BEEF-vdW run on Zr2RuZn2 (I4/mmm) finished: volume = 17.9 Å^3/atom
r2SCAN run on CaWO4 (P2/c), -1.6% biaxial strain in the (100) plane (remark: without LO-TO splitting) finished: highest Γ-point phonon frequency = 914 cm-1 [experimental value: unstrained CaWO4 (I41/a): highest zone-centre phonon 910 cm⁻¹ (spontaneous Raman)]
HSE03 run on ZrCoGa5 (P4/mmm) finished: density of states within about 0.2 eV of the Fermi energy = 0.320 states/eV per atom
LDA run on Ti4CoCuAl4 (Amm2) finished: ΔHf = -0.42 eV atom⁻¹
PBEsol run on rock-salt HfN (Fm-3m), +5.4% shear strain between [110] and [001] (remark: doubtful) finished: energy relative to the unstrained structure = 11.51 meV/atom
LDA run on YAgPb2S4 (P2/m) (remark: doubtful) finished: hole effective mass mh* harmonically averaged over directions = 0.355 m0
LAK run on K5H4Br (Immm) finished: theoretical E_gap = 4.02 eV
PBEsol run on MgZnSi2P4 (I-4) finished: B0 = 84 GPa
HSE06 run on Co2NiSi3P6 (C2), -1.2% biaxial strain in the (010) plane finished: energy relative to the unstrained structure = 2.347 meV/atom, mean in-plane stress (negative in compression) = -1.867 GPa
AM05 run on MgZn3S2SeTe (Pm) (remark: doubtful: it includes the strain energy of another functional's geometry) finished: ΔHf = -0.69 eV atom⁻¹
PET-OMat-S (machine-learned potential) run on InScCu2 (Immm) finished: maximum phonon frequency at Γ (simulation cell) = 229.9 cm-1
PBEsol run on Cs2TiF6 (Fm-3m) finished: E_onset (α = 10 μm⁻¹) = 5.296 eV, reflectivity at 589 nm = 5.883 %, index of refraction at 589 nm = 1.640, optical extinction coefficient at a wavelength of 589 nm = 0.000, index of refraction at 193 nm = 1.518, optical extinction coefficient at a wavelength of 193 nm = 0.345
r2SCAN run on NaCu3O2 (P2) finished: average electron effective mass = 1.47 m0
MACE-MPA-0 (machine-learned potential) run on YLuNb2O8 (C2) finished: transverse sound velocity vt of the polycrystalline aggregate = 3.093 km/s, Debye temperature from elastic constants = 443.9 K
WC run on Ta5Mn (P4/mmm) finished: density of states within about 0.2 eV of the Fermi energy = 0.885 states/eV per atom
r2SCAN run on Ta2CrFe (Fm-3m), +1% biaxial strain in the (001) plane finished: volumetric mass density = 13.50 g/cm³, mean NN distance = 2.658 Å, minimum distance from Ta to its nearest neighbors = 2.658 Å, longest Ta bond length in the first coordination shell = 2.658 Å, ε⊥ (normal to the (001) plane) = -0.508 %
r2SCAN run on Ti2WAl3 (P2/m) finished: volume = 15.6 Å^3/atom
PBEsol run on LaInS3 (Pnma) finished: ΔHf = -1.41 eV atom⁻¹
SCAN run on KNa2Sb (Fm-3m) finished: volume = 28.4 Å^3/atom
r2SCAN run on K2Mg2PAs (P4mm) finished: ΔHf = -0.83 eV atom⁻¹
PBEsol run on Co2FeSn (P4/mmm) finished: lowest zone-centre optic mode frequency (negative when imaginary) = 113.8 cm-1
HSE06 run on CoTeI (Pmmn), at 1 GPa finished: theoretical E_gap = 0.00 eV
HSE06 run on AgPbAlTe3 (Cm), on the lattice of AgCdAlTe3 (remark: without LO-TO splitting) finished: highest Γ-point phonon frequency = 364 cm-1
PBEsol run on BaGa2Ge2 (I4/mmm), on the lattice of BaSn2Ge2 finished: density of states within about 0.2 eV of the Fermi energy = 0.606 states/eV per atom, isotropically averaged Drude plasma energy = 4.799 eV, ωp (basal plane) = 5.372 eV, free-carrier plasma energy in the c direction = 3.369 eV, ρ × λ (directional average) = 14.50 10⁻¹⁶ Ω m², in-plane ρλ product = 12.42 10⁻¹⁶ Ω m²